{"compound": "AlN", "space_group": "#216", "system": "+1.5% [111] uniaxial strain", "method": "PET-OMat-S (machine-learned potential)", "elastic strain energy [meV atom⁻¹]": 2.957, "uniaxial normal stress (compression negative) [GPa]": 5.953}
{"compound": "Sr₂CoVO₆", "space_group": "#123", "method": "DFT-PBEsol", "formation enthalpy [eV/atom]": -2.4}
{"compound": "LiNd₂AgBi₄", "space_group": "#115", "method": "DFT-PBE", "formation enthalpy [eV/atom]": -0.6}
{"compound": "Zr₃Ge₃Si₆N₁₆", "space_group": "#1", "method": "DFT-PBEsol", "remark": "doubtful", "harmonic mean of the directional hole effective masses [mₑ]": 2.425}
{"compound": "Co2NiSi6", "space_group": "P-3m1", "method": "DFT (LDA)", "formation enthalpy [eV/atom]": -0.6}
{"compound": "GaB₅N₅As", "space_group": "#156", "method": "DFT (r2SCAN)", "computed E_gap [eV]": 0.0}
{"compound": "Mg₂CrMoO₈", "space_group": "#38", "system": "-0.75% [100] uniaxial strain", "method": "LDA+U", "elastic strain energy [meV atom⁻¹]": 0.183, "uniaxial normal stress (compression negative) [GPa]": -0.652}
{"compound": "LiRhF₆", "space_group": "#148", "method": "DFT-PBE", "magnetization M [μB per atom]": 0.2}
{"compound": "Mg₂GeSiO₆", "space_group": "#9", "system": "sheared by +4.5% between the [100] and [010] axes", "method": "DFT-PBEsol", "computed E_gap [eV]": 3.6}
{"compound": "Sn2S3Se", "space_group": "P3m1", "system": "+1% biaxial strain in the (0001) plane", "method": "optB88-vdW", "computed E_g^dir [eV]": 0.815}
{"compound": "Al3As2Sb", "space_group": "I-4m2", "method": "PBE+D3", "remark": "without LO-TO splitting", "highest Γ-point phonon frequency [1/cm]": 365}
{"compound": "ordered CdS₀.₅Se₀.₅", "space_group": "#123", "system": "(001) biaxial strain, ε = +2%", "method": "WC", "computed E_gap [eV]": 0.0}
{"compound": "AlB2N3", "space_group": "Cmc21", "system": "-1.6% biaxial strain in the (010) plane", "method": "DFT (r2SCAN)", "first-shell B bond distance (max.) [Å]": 1.620, "strain perpendicular to the (010) plane [%]": 0.778}
{"compound": "ordered W₀.₅Mo₀.₅Te₂", "space_group": "#164", "method": "GLLB-SC", "computed E_gap [eV]": 1.1}
{"compound": "ordered Ge₀.₅Si₀.₅O₂", "space_group": "#7", "system": "(001) biaxial strain, ε = +3%", "method": "DFT (LDA)", "harmonic mean of the directional hole effective masses [mₑ]": 3.485, "elastic strain energy [meV atom⁻¹]": 3.417, "average in-plane normal stress (+ tensile, − compressive) [GPa]": 1.555}
{"compound": "γ-TiH", "space_group": "P42/mmc", "system": "-2.4% biaxial strain in the (001) plane", "method": "DFT (r2SCAN)", "remark": "doubtful", "elastic strain energy [meV atom⁻¹]": 7.645}
{"compound": "Ca₂HfZrO₆", "space_group": "#123", "method": "HSE03", "computed E_g^dir [eV]": 5.188}
{"compound": "In₂BAs₃", "space_group": "#156", "system": "+1% strain along the [0001] axis, no transverse cell relaxation", "method": "DFT-PBE", "mean density of states in a window of roughly ±0.2 eV centred on E_F [states/eV per atom]": 0.067}
{"compound": "MgMnO₂", "space_group": "#12", "system": "using the CdMnO₂ cell parameters", "method": "DFT-PBE", "average nearest-neighbour interatomic distance [Å]": 2.285, "⟨d_NN⟩ (Mg site, 6-fold coordination) [Å]": 2.273}
{"compound": "NaMg₄LaSb₄", "space_group": "#10", "method": "PET-OMat-S+D3(BJ) (machine-learned potential)", "G_Hill [GPa]": 24.61, "E_VRH [GPa]": 61.74}
{"compound": "InBNP", "space_group": "#156", "method": "PBE+D3", "formation enthalpy [eV/atom]": -0.2}
{"compound": "GaS", "space_group": "R3m", "method": "PBE+D3(BJ)", "density [g/cm³]": 3.900, "average nearest-neighbour interatomic distance [Å]": 2.355, "a-axis lattice constant [Å]": 3.608, "lattice parameter c [Å]": 23.07, "shortest Ga–X distance (X any atom) [Å]": 2.355, "measured": "a = 3.601, c = 23.38 Å (3-layer polytype, powder, X-ray diffraction); GaS (hexagonal (lamellar), P63/mmc): density = 3.86 g/cm³"}
{"compound": "Ba₃ZnP₂Se", "space_group": "#123", "method": "MACE-MPA-0 (machine-learned potential)", "compression modulus [GPa]": 39}
{"compound": "Y2C3", "space_group": "I-43d", "system": "+0.75% biaxial strain in the (001) plane", "method": "DFT-PBEsol", "mean density of states in a window of roughly ±0.4 eV centred on E_F [states/eV per atom]": 0.360, "elastic strain energy [meV atom⁻¹]": 1.160, "average in-plane normal stress (+ tensile, − compressive) [GPa]": 2.194}
{"compound": "Fe2AsBr", "space_group": "P-6m2", "system": "spins alternating (10-10) planes", "method": "optB88-vdW", "mean density of states in a window of roughly ±0.4 eV centred on E_F [states/eV per atom]": 0.697, "largest single-site spin moment (m_max) [Bohr magnetons]": 2.404}
{"compound": "NiWO₄", "space_group": "#65", "system": "ferromagnetic (001) planes stacked antiferromagnetically", "method": "DFT (LDA)", "magnetization M [μB per atom]": 0.0}
{"compound": "CuPt-ordered GaP₀.₅As₀.₅", "space_group": "#160", "method": "DFT (r2SCAN)", "formation enthalpy [eV/atom]": -0.5}
{"compound": "In3GaTe2Se2", "space_group": "F222", "method": "MACE-MPA-0 (machine-learned potential)", "remark": "without LO-TO splitting", "highest Γ-point phonon frequency [1/cm]": 209}
{"compound": "ordered Si₀.₁₂₅Ge₀.₈₇₅", "space_group": "#38", "system": "+2% [010] uniaxial strain", "method": "hybrid DFT (HSE06)", "computed E_g^dir [eV]": 0.334}
{"compound": "Ag₂PbO₂", "space_group": "#15", "method": "DFT-PBE", "electron band mass [mₑ]": 0.57}
{"compound": "cubic LaAlO₃", "system": "-3% [111] uniaxial strain", "method": "PET-OMAD-S (machine-learned potential)", "elastic strain energy [meV atom⁻¹]": 12.98, "uniaxial normal stress (compression negative) [GPa]": -12.79}
{"compound": "InScAl2N4", "space_group": "Pm", "method": "DFT-PBE", "remark": "doubtful", "harmonic mean of the directional hole effective masses [mₑ]": 2.316}